First-principles data

DFT-PBEsol predicts that ordered Cd0.5Hg0.5S0.25Se0.75 in P3m1 has a formation energy of -0.4 eV atom⁻¹.

DFT-PBEsol predicts that anti-ThCr2Si2-type La2BiO2 has a lowest zone-centre optic mode frequency (negative when imaginary) of 61.60 cm^-1.

DFT-PBEsol gives Zr2SSeTe2 in Imm2 a volume of 28 Å^3/atom.

SOGGA predicts that Pb2AlNbO6 in Fm-3m has an effective mass of electrons of 0.55 m_e.

Experimentally, BaBiO3 (breathing-distorted perovskite, C2/m) has a highest zone-centre phonon of 565 cm⁻¹ (Raman scattering). DFT-HSE06 gives BaBiO3 in R3 (remark: without LO-TO splitting) a highest Γ-point phonon frequency of 579 cm^-1.

DFT-HSE06 gives ordered Mg0.125Zn0.875S in P3m1 a theoretical E_g of 3.5 eV.

DFT-PBEsol predicts that LuO2 in C2/m has a theoretical E_g of 3.6 eV.

Experimentally, Co2Si (Pnma) has a volume of 10.89 Å³/atom (diffraction). PET-OMat-S (machine-learned potential) predicts that Co2Si in P6_3/mmc has a volume of 11 Å^3/atom.